Simulation summary

Formula  Space group  Case  Method  Remark  Result  experiment
CaRu2PAs  I4mm  -  MACE-MPA-0 (machine-learned potential)  -  V/N 17.3 A^3/atom  -
SiGeO4  I41md  -2% uniaxial strain along [001]  DFT (PBEsol)  -  average transverse strain 0.693 %  -
Sb5Sn  R32  -  DFT (PBEsol)  -  formation energy 0.16 eV/atom  -
VMoGeSi3  Amm2  at 4.5 GPa  DFT (r2SCAN)  -  V/N 13.1 A^3/atom  -
AlSe (aluminum monoselenide)  -  2D slab, +0.75% uniaxial strain along the shortest lattice vector  DFT-LDA  -  hole effective mass (harmonic mean over directions) 0.726 mₑ; strain energy per atom 0.371 meV/atom; σ2D (uniaxial, tensile positive) 0.333 N/m  -
In2BAsSb2  Pm  -  PET-MAD-S 1.6 (machine-learned potential)  -  V/N 26.5 A^3/atom  -
wurtzite zinc selenide  -  at 2 GPa  GLLB-SC  -  me* 0.12 mₑ  ZnSe (cubic, F-43m) at ambient pressure: electron mass = 0.17 m_e
CrSi (chromium monosilicide)  P63/mmc  magnetic moments reversed on every other (11-20) plane  DFT (r2SCAN)  -  net spin moment 0.00 μ_B/atom  -
Nb4AlN5  C2/m  -  DFT (r2SCAN)  -  min. Al–1NN distance 1.938 angstrom; longest Al–neighbour distance in the first coordination sphere 2.108 angstrom  -
SrPbSn2O6  I-42m  -  PBE+D3  -  theoretical Eg (direct) 1.532 eV  -
MoTi2Cr2N5  R3m  on the lattice of ZrTi2Cr2N5  DFT (PBE)  -  net spin moment 0.47 μ_B/atom  -
Na4SnO4  P-1  -1.5% uniaxial strain along [001]  PET-MAD-S 1.6 (machine-learned potential)  -  strain energy per atom 0.547 meV/atom; tension-positive uniaxial stress -0.771 GPa  -
WMo  Cmmm  (010) in-plane biaxial strain of -1%  EAM (force field)  -  strain energy per atom 5.256 meV/atom; average in-plane stress (tensile positive) -5.388 GPa  -
IrCoAl4  P4/mmm  -  DFT-LDA  -  density of states within about 0.2 eV of the Fermi energy 0.376 states/eV per atom  -
siderite (iron carbonate)  R-3c  uniaxially strained by +1.5% along [1-100]  DFT (PBEsol)  -  net spin moment 0.80 μ_B/atom  -
ilmenite-type magnesium metasilicate  -  uniaxially strained by -1% along [0001]  DFT (PBEsol)  -  theoretical Eg (direct) 6.140 eV  unstrained MgSiO3 (enstatite, Pbca): band gap = 8.8 eV (300 K, normal-incidence specular reflectance)
MgCd2S2Se  P3m1  -  DFT (PBE)  -  V/N 26.3 A^3/atom  -
simple cubic antimony  -  -  rSCAN  doubtful  density of states within about 0.2 eV of the Fermi energy 0.474 states/eV per atom  -
wurtzite zinc sulphide  P63mc  wurtzite input cell  DFT (PBE)  doubtful: it includes the strain energy of another functional's geometry  formation energy -0.81 eV/atom  ZnS (F-43m): formation enthalpy = -205.98 kJ/mol (298 K, more stable of two crystalline forms)
PdPb2  I4/mcm  uniaxially strained by -1.5% along [001]  DFT (r2SCAN)  -  density of states within about 0.2 eV of the Fermi energy 0.483 states/eV per atom  -
WP  P63/mmc  -  WC  doubtful: it includes the strain energy of another functional's geometry  total energy with respect to the WC structure type 67.77 meV/atom  -
Pb2ZrTiO6  P4/mmm  on the lattice of Ba2ZrTiO6  DFT (PBE)  -  mean distance to the closest neighbouring atom 2.202 angstrom; average nearest-neighbor distance at the 12-coordinate Pb site 2.921 angstrom  -
ZrVCN  P4/mmm  same cell size and shape as ZrNbCN  WC  doubtful  net spin moment 0.12 μ_B/atom  -
Sr2HfSnO6  Fm-3m  -  revPBE  -  hole effective mass (harmonic mean over directions) 1.242 mₑ  -
ZrN (zirconium nitride)  Fm-3m  same cell size and shape as NbN  DFT (PBE)  -  mean distance to the closest neighbouring atom 2.209 angstrom; average nearest-neighbor distance at the 6-coordinate Zr site 2.209 angstrom  -
MgSn3Zn2O6  Pm  -  MACE-MPA-0+D3(BJ) (machine-learned potential)  -  formation energy -1.52 eV/atom  -
NaMg4Sc  F-43m  uniaxially strained by -2.4% along [111]  DFT (PBEsol)  -  density of states within about 0.2 eV of the Fermi energy 0.864 states/eV per atom; strain energy per atom 3.433 meV/atom; tension-positive uniaxial stress -1.729 GPa  -
Ti5CoAl10  P4mm  -  DFT (r2SCAN)  -  density of states within about 0.4 eV of the Fermi energy 0.505 states/eV per atom  -
V3Ti2Ge3  P63/mcm  same cell size and shape as Hf3Ti2Ge3  revTPSS  -  density of states within about 0.4 eV of the Fermi energy 0.871 states/eV per atom; spin polarization ratio near the Fermi energy 11.55 %; largest local magnetic moment (spin contribution) 1.068 Bohr magnetons  -
GaAl3N4  C2/m  (001) in-plane biaxial strain of +2%  HSE06@PBE  -  theoretical energy gap 3.69 eV  Al0.75Ga0.25N (alloy, wurtzite, P63mc): band gap = 5.25 eV (film, 300 K, deep-UV photoluminescence)
Ta2GeSn  P-6m2  -  PET-MAD-S 1.6 (machine-learned potential)  -  formation energy 1.27 eV/atom  -
WMoS4  R3m  uniaxially strained by +2% along [11-20]  PBE+D3(BJ)  -  hole effective mass (harmonic mean over directions) 0.623 mₑ; strain energy per atom 4.439 meV/atom; tension-positive uniaxial stress 4.171 GPa  -